* triclinic CuS₆Y₃ (P1̄, #2): DFT-PBEsol mean atomic volume 21.2 Å3/atom
* LaBiAl2O6 (P4/mmm): SevenNet-0 (machine-learned potential) bulk modulus B0 198 GPa
* Tl2Co2Ga2O9 (Pbam): PBE+U largest local spin magnetic moment μ_spin 0.040 μ_B
* hexagonal Ge₃Pd₂ (P6₃/mmc, #194): DFT-r2SCAN enthalpy of formation -0.21 eV/atom
* triclinic C₂₄H₂₀ClNO₂Te₂ (P1̄, #2): rev-vdW-DF2 (remark: doubtful) electron effective mass 7.95 m0
* Pb₂SeTe, two-dimensional (2D) nanosheet, keeping the Sn₂SeTe lattice: DFT-r2SCAN hole effective mass (harmonic mean over directions) 0.224 m0
* rock-salt scandium monoselenide (Fm3̄m, #225): DFT-r2SCAN unit-cell parameter a 5.469 Å, density 5.032 g/cc, average nearest-neighbor distance 2.735 Å, distance from scandium to the closest atom in its first coordination shell 2.735 Å, maximum distance from Sc to its first-shell neighbors 2.735 Å; vs lab value: a = 5.398 Å (NaCl type, 298 K)
* monoclinic Al₂CLa₂Mo₂ (C2/m, #12), keeping the La₂Fe₂Al₂C lattice: MS0 theoretical E_gap 0.00 eV
* monoclinic benzene (C6H6) (P21/c), +1.5% biaxial strain in the (001) plane: HSE06+D3 maximum distance from C to its first-shell neighbors 1.083 Å, strain component in the direction normal to (001) -1.718 %
* monoclinic C₆H₁₈Cl₄P₂Si (P2₁/c, #14), external pressure of 2 GPa: HSE06+D3 maximum distance from H to its first-shell neighbors 1.090 Å, volumetric change -10.73 %
* hexagonal Cr₂MoN₄V (P6̄m2, #187), under biaxial strain of -0.75% in the (0001) plane: MACE-MPA-0 (machine-learned potential) strain energy 1.609 meV/atom, avg. in-plane stress (+ = tension) -3.878 GPa
* orthorhombic MgSe₂Sn (Pmmn, #59): r²SCAN+rVV10 (remark: doubtful) strong-absorption onset (α = 10 μm⁻¹) 1.409 eV, k (589 nm) 1.945
* Ruddlesden-Popper FeO₄Sr₂, UUDD spin arrangement: WC density of states N(E) averaged over approximately EF ± 0.4 eV 0.350 states/eV per atom, largest local spin magnetic moment μ_spin 2.692 μ_B; vs lab value: FeO4Sr2 (I4/mmm): ordered moment = 2.65 μB (for Fe, 1.8 K, neutron powder diffraction)
* orthorhombic SSn₃ (Pmm2, #25): MVS theoretical E_gap 0.00 eV
* monoclinic AlCl₆Y (C2, #5): HSE06+D3 mean atomic volume 27.1 Å3/atom
* IrSb2 (Fm-3m): OFR2 mean atomic volume 22.1 Å3/atom
* RuInO4 (P21/c): PBEsol+DMFT largest persistent d-electron local moment in the paramagnet 2.285 μ_B, largest instantaneous d-shell moment m_inst 2.626 μ_B
* Ti3TaNb2GeSi2 (Cm): PET-OMAD-S (machine-learned potential) bulk modulus B0 164 GPa
* tetragonal Ni₆PTi (P4/mmm, #123): SG4 mean atomic volume 10.8 Å3/atom
* monoclinic AgCu (P2₁/m, #11), +1.5% [001] uniaxial strain: TM theoretical E_gap 0.00 eV
* tetragonal Al₄CoPd₃Sr₂ (P4̄m2, #115), keeping the Sr₂CoPd₃Ga₄ lattice: DFT-PBEsol magnetization M 0.03 μB/atom
* Mg2Cr2O7 (C2/m), spins 120° spiral: DFT (LDA) magnetization M 0.00 μB/atom
* orthorhombic AlCoPtTi (Pmma, #51): DFT-r2SCAN mean atomic volume 13.7 Å3/atom
* triclinic C₁₁H₇AuIN (P1̄, #2), external pressure of 4 GPa: rVV10 (remark: doubtful: the cell isn't fully relaxed) mean atomic volume 10.7 Å3/atom; vs lab value: C11H7AuIN (P-1) at ambient pressure: volume = 13.35 Å³/atom (296 K, diffraction)